Calculated properties

formula	symmetry	system	functional	remark	result	observed
HfNbCuSi2	C2/m	W substituting for Nb, 1 in 6	r2SCAN	-	density of states N(E) averaged over approximately E_F ± 0.4 eV 0.277 states/eV per atom	-
C3 Hf4 S1	R-3m	neutral oxygen at an interstitial site, supercell of 32 atoms	HSE12s	-	density of states N(E) averaged over approximately E_F ± 0.4 eV 0.154 states/eV per atom	-
Al3 Ga2 O8	C2/m	substitutional nitrogen on the oxygen site (site 1 of 3), substitution level 1/16	PBEsol	-	density of states N(E) averaged over approximately E_F ± 0.4 eV 0.478 states/eV per atom	-
Mo2GaB	P63/mmc	neutral Mo vacancy, 32-atom cell	mBEEF	-	density of states N(E) averaged over approximately E_F ± 0.4 eV 0.420 states/eV per atom	-
Cu15 Ni4 Rh1	P4/mmm	substitutional iron on the nickel site (site 2 of 2), x_Fe = 25%	MGGAC	-	density of states N(E) averaged over approximately E_F ± 0.4 eV 0.649 states/eV per atom; near-E_F spin polarization -13.29 %; net μ_spin per cell 3.148 μ_B; maximum local spin moment 3.136 μ_B	-
Fe1 Ru1 Si1	Cmcm	substitutional cobalt on the iron site, x_Co = 12.5%	PBEsol	-	density of states N(E) averaged over approximately E_F ± 0.4 eV 0.906 states/eV per atom; near-E_F spin polarization -21.36 %; net μ_spin per cell 15.55 μ_B; maximum local spin moment 1.865 μ_B	-
Ga3Al2N3SbAs	Cm	-	SCAN+rVV10	doubtful	density of states N(E) averaged over approximately E_F ± 0.4 eV 0.099 states/eV per atom	-
L10 NiFe	-	-	r²SCAN+rVV10	-	density of states N(E) averaged over approximately E_F ± 0.4 eV 0.602 states/eV per atom; near-E_F spin polarization -57.52 %; maximum local spin moment 2.946 μ_B	NiFe (alloy, Fm-3m): ordered moment = 2.6 μB (for Fe, neutron diffuse scattering)
Al1 Au2 Mn1	P63/mmc	-	WC	-	density of states N(E) averaged over approximately E_F ± 0.4 eV 0.353 states/eV per atom; near-E_F spin polarization -22.91 %; maximum local spin moment 4.137 μ_B	-
B2 Ca1 Nb1 O6	R-3	neutral boron self-interstitial, supercell of 40 atoms	OFR2	-	density of states N(E) averaged over approximately E_F ± 0.4 eV 0.374 states/eV per atom	-
B4 Co1 Fe4 Ni3	Amm2	neutral hydrogen at an interstitial site, supercell of 36 atoms	r2SCAN	-	density of states N(E) averaged over approximately E_F ± 0.4 eV 0.563 states/eV per atom; near-E_F spin polarization -47.55 %; net μ_spin per cell 33.38 μ_B; maximum local spin moment 2.458 μ_B	-
Ti2MoCo3Si3	Amm2	-	r2SCAN	-	density of states N(E) averaged over approximately E_F ± 0.4 eV 0.709 states/eV per atom	-
C3 Ge2 Si3	Pm	neutral germanium vacancy (site 1 of 2), supercell of 32 atoms	HSE06	-	density of states N(E) averaged over approximately E_F ± 0.4 eV 0.096 states/eV per atom	-
Ag2 Au3 Sr1	P6/mmm	-	BEEF-vdW	-	density of states N(E) averaged over approximately E_F ± 0.4 eV 0.392 states/eV per atom	-
Al9 Sr1 Y2	R-3m	-	PBEsol	-	density of states N(E) averaged over approximately E_F ± 0.4 eV 0.444 states/eV per atom	-
Hg1 Sb2	P-3m1	substitutional bismuth on the antimony site, x_Bi = 5.56%	r²SCAN+SOC	-	density of states N(E) averaged over approximately E_F ± 0.4 eV 0.327 states/eV per atom	-